Simulation summary

Calculations on rhombohedral ordered In<sub>0.8</sub>Ga<sub>0.2</sub>As<sub>0.2</sub>Sb<sub>0.8</sub> [R3m] (at 4.5 GPa) with PET-OMat-S (machine-learned potential) yield a volume of 30.9 Å³ per atom. With LDA, we obtain for In2Ga3AsSb4 [R3m] a volume of 28.9 Å³ per atom. Calculations on cubic WV<sub>4</sub>Ti [F-43m] (+1% biaxial strain in the (001) plane) with GGA-PBEsol yield a volume of 14.1 Å³ per atom. Calculations on rhombohedral GaBAs<sub>2</sub> [R3m] (at 2.5 GPa) with MACE-MPA-0 (machine-learned potential) yield a volume of 18.2 Å³ per atom. With r²SCAN, we obtain for tetragonal Cu<sub>2</sub>Au<sub>2</sub>ZrScMg<sub>2</sub> [P-4m2] a volume of 17.4 Å³ per atom. With rVV10, we obtain for triclinic CuC<sub>2</sub>NH<sub>2</sub>Br [P-1] a volume of 13.6 Å³ per atom. Experimentally, CuC2NH2Br (P-1) has a volume of 13.89 Å³/atom (120 K, diffraction). With PET-OMAD-S (machine-learned potential), we obtain for hexagonal Rh<sub>5</sub>Mo [P-62m] a volume of 13.7 Å³ per atom. With PET-OMat-S (machine-learned potential), we obtain for corundum-type Mn<sub>2</sub>O<sub>3</sub> [R-3c] a volume of 10.8 Å³ per atom. Experiment gives Mn2O3 (Ia-3) a volume of 10.43 Å³/atom (diffraction). Calculations on orthorhombic InLi<sub>2</sub>Cl<sub>3</sub> [Immm] with optB86b-vdW yield a volume of 22.1 Å³ per atom. Calculations on trigonal ordered Sc<sub>0.25</sub>Ga<sub>0.25</sub>Al<sub>0.5</sub>N [P3m1] (at 3 GPa) with WC yield a volume of 11.5 Å³ per atom. Calculations on tetragonal CoLaGe<sub>3</sub> [I4mm] with LAK yield a volume of 19.2 Å³ per atom. Measurements on it find a volume of 18.67 Å³/atom (diffraction). Calculations on monoclinic Y<sub>3</sub>MgCa<sub>2</sub>Te<sub>3</sub>Se<sub>3</sub> [Cm] with N12 yield a volume of 25.6 Å³ per atom.